Simulation summary

Ruddlesden-Popper ZrBa2O4 in I4/mmm, point defect H_O (next to 2 Zr), 1 in 20 | r2SCAN meta-GGA | a: 4.208 Å | c-axis length: 13.42 Å | average distance from the dopant site to its 2 nearest neighbors: 2.155 Å | volume change per atom: 0.185 %
Ni2IrSc4 in R-3m | r2SCAN meta-GGA | a: 4.456 Å | c-axis length: 21.76 Å | ρ_calc: 6.516 g/cm3 | ⟨d_NN⟩: 2.710 Å | minimum atomic pair distance r_min: 2.681 Å
Ga3RhCa in I4mm | PBEsol+DMFT | largest persistent d-electron local moment in the paramagnet: 0.028 μB | maximum short-time (τ = 0) d-shell moment: 1.114 μB | quasiparticle mass renormalization: 1.032
(0001) AlZn3Ag3 surface in P63/m, 11.1 Å film | r2SCAN+SOC (remark: doubtful) | E_vac − E_F: 4.61 eV
LiO in P-6m2 | r2SCAN meta-GGA | theoretical largest eigenvalue gap in the neighborhood of the Fermi level: 2.351 eV | theoretical E_LUMO − E_HOMO: 2.351 eV; vs lab value: LiO (P63/mmc): optical gap 3.0 eV (powder, 295 K, UV/Vis diffuse reflectance)
(101) Co5Si surface in P4/mmm, 9.9 Å film | mBEEF | density of states within about 0.2 eV of the Fermi energy: 0.723 states/eV per atom | spin polarization P close to the Fermi level: -49.02 % | highest spin moment of any atom: 2.018 μB
AgSnF6 in P-1, neutral Sn vacancy, 32-atom cell | HSE06 hybrid DFT | density of states within about 0.4 eV of the Fermi energy: 0.001 states/eV per atom
GaAlIn2Se4 in P1 | DFT (PBEsol) | cell volume per atom: 25.8 Å3/atom
Pt5MgAs in P4/mmm, point defect Ag_Mg, 1 in 4 | r2SCAN meta-GGA | density of states within about 0.4 eV of the Fermi energy: 0.493 states/eV per atom
Mo2SSe2Te in Cm, two-dimensional crystal, 1 layer | r2SCAN+D3(BJ) | effective mass of electrons: 0.60 m₀
Nb2Mo2O11 in R-3m, W substituting for Mo, 1 in 4 | r2SCAN+D3(BJ) | a: 5.645 Å | c-axis length: 25.10 Å | average distance from the dopant site to its 4 nearest neighbors: 1.774 Å | volume change per atom: 0.119 %
(100) SnPb4Te5 surface in Immm, 4.5 Å film | HSE06 hybrid DFT | ionization potential: 4.87 eV